{"compound": "Y2GaS2", "space_group": "P4/nmm", "method": "r2SCAN+rVV10, for the best-conducting or the mean polarisation", "ħω_p of the lowest plasmon (most conductive polarisation or polarisation average) [eV]": 17.51}
{"compound": "BePbGeO₄", "space_group": "Cm, monoclinic", "method": "r2SCAN", "net magnetization [μB/atom]": 0.00}
{"compound": "RhGa₃ intermetallic", "space_group": "P4₂/mnm, tetragonal", "method": "r2SCAN+D4", "net magnetization [μB/atom]": 0.00}
{"compound": "barium phosphide BaP", "space_group": "Fm-3m, cubic", "method": "r2SCAN", "ρ [g cm⁻³]": 3.90, "cohesive energy E_c [eV/atom]": 3.50, "DOS(E_F) [per eV per atom]": 1.439}
{"compound": "Ti₂CN", "space_group": "R-3m, rhombohedral", "method": "PBEsol", "thermal pressure coefficient at 300 K (PBEsol) [MPa/K]": 5.35}
{"compound": "zircon-type holmium orthovanadate", "method": "r2SCAN", "remark": "without LO-TO splitting", "highest optical phonon frequency at Γ [cm-1]": 921, "experimental value": "highest zone-centre phonon 891 cm⁻¹ (Raman)"}
{"compound": "LuNiZn₄ intermetallic", "space_group": "P-6m2, hexagonal", "method": "r2SCAN", "highest zone-centre vibrational wavenumber excluding the longitudinal-optical (LO) shift [cm-1]": 288, "wavenumber of the softest optical phonon [cm-1]": 69, "vibrational frequency of Lu with all other atoms fixed [cm-1]": 92}
{"compound": "Mn₂NaSbS", "space_group": "P4mm, tetragonal", "method": "r2SCAN", "DOS effective mass of electrons m_de [m0]": 1.13, "electron effective mass in the lightest direction [m0]": 0.83, "electron effective mass in the heaviest direction [m0]": 2.64, "energy of the next band above the CBM at the same k-point, relative to the CBM [eV]": 0.16, "density of states effective mass of holes m_dh [m0]": 2.76, "effective hole mass m_h* along the direction of smallest mass [m0]": 0.32}
{"compound": "tetragonal BaO2", "space_group": "I4/mmm", "method": "PBEsol", "electronic dielectric constant": 3.67, "frequency of the lowest Γ-point optical mode [cm-1]": 161, "highest zone-centre phonon wavenumber with the longitudinal-optical (LO) correction [cm-1]": 916}
{"compound": "niobium molybdenum silicide NbMo₂Si₆", "space_group": "Fmmm, orthorhombic", "system": "wavelength: 2480, thickness: 10", "method": "r2SCAN+rVV10, from the optical spectrum", "free-carrier plasma frequency ω_p [eV]": 3.41}
{"compound": "zinc gallium tin phosphide ZnGa₂SnP₄", "space_group": "Pm, monoclinic", "method": "a calculation of effective masses (r2SCAN on HSE06's structure, without spin-orbit coupling)", "average hole effective mass [m0]": 0.37, "DOS effective mass of electrons m_de [m0]": 0.25, "electron effective mass in the lightest direction [m0]": 0.15, "electron effective mass in the heaviest direction [m0]": 0.29, "energy of the next band above the CBM at the same k-point, relative to the CBM [eV]": 0.87, "density of states effective mass of holes m_dh [m0]": 1.04}
{"compound": "ordered In₀.₅Ga₀.₅S", "space_group": "Pmn2₁, orthorhombic", "method": "r2SCAN+rVV10", "frequency of the lowest Γ-point optical mode [cm-1]": 51, "highest zone-centre phonon wavenumber with the longitudinal-optical (LO) correction [cm-1]": 378}